Calculated properties

compound & symmetry & functional & result & observed \\
\hline
rock-salt potassium bromide & #225 & r2SCANh & frequency of the highest optical mode at Γ with LO–TO splitting 163 1/cm; longitudinal optical phonon frequency at the Γ point 163 1/cm & zone-centre LO phonon 166 cm⁻¹ \\
Rb4Ge(P2Se6)2 & Pca21 & vdW-DF3-opt2 & average volume per atom 29.2 Å^3/atom & volume 30.18 Å³/atom (293 K, diffraction) \\
Cr3C2 & Pnma & PBE+D3 & formation energy -0.16 eV/atom & formation enthalpy -21.01 kcal/mol (orthorhombic) \\
magnesium tetraboride (MgB$_4$) & #62 & HSEsol & formation energy -0.15 eV/atom & formation enthalpy -105.1 kJ/mol (298 K) \\